Computed values

trigonal ScGaAl$_{2}$O$_{6}$ in No. 164, under uniaxial strain of -1.5% in the [0001] direction
functional: GGA-PBEsol
volume: 9.9 Å³/atom

orthorhombic MnZnB in No. 65
functional: MACE-MPA-0 (machine-learned potential)
volume: 11.2 Å³/atom

TaRh5 in Cmmm, +1% biaxial strain in the (010) plane
functional: PET-OMat-S (machine-learned potential)
volume: 14.7 Å³/atom

La3Pt2Ge2 in Immm
functional: PET-OMat-S (machine-learned potential)
volume: 25.6 Å³/atom

hexagonal TiNi$_{3}$SiGe in No. 187
functional: rSCAN
volume: 12.4 Å³/atom

tetragonal Fe$_{5}$IrSi$_{2}$ in No. 115
functional: AM05
volume: 11.2 Å³/atom

1T-tantalum ditelluride in No. 164
functional: r2SCAN+rVV10
volume: 27.4 Å³/atom
experiment: TaTe2 (C2/m): volume 26.32 Å³/atom (diffraction)

orthorhombic Pb$_{3}$HgSe$_{2}$Te$_{2}$ in No. 38
functional: HSE06 hybrid DFT
volume: 32.2 Å³/atom

trigonal NaLiZnS$_{2}$ in No. 156
functional: rSCAN
volume: 18.2 Å³/atom

rhombohedral Sn$_{2}$SiGe$_{2}$ in No. 160, ε$_{biax}$ = +2.4% in the (0001) plane
functional: GGA-PBEsol
volume: 27.6 Å³/atom

FePt2Ga in I4/mmm
functional: r2SCAN meta-GGA
volume: 14.3 Å³/atom

Pd2CuAl in Fm-3m
functional: r2SCAN meta-GGA
volume: 13.6 Å³/atom

hexagonal Ag$_{12}$Al$_{5}$Sn in No. 189
functional: GGA-PBEsol
volume: 16.6 Å³/atom

orthorhombic SnPtO$_{4}$ in No. 65
functional: HSEsol
volume: 11.1 Å³/atom

trigonal Hf$_{3}$S$_{3}$Se$_{2}$Te in No. 156
functional: r2SCAN+D3(BJ)
volume: 24.5 Å³/atom

tetragonal SrHfPb$_{2}$O$_{6}$ in No. 99
functional: SevenNet-l3i5 (machine-learned potential)
volume: 15.5 Å³/atom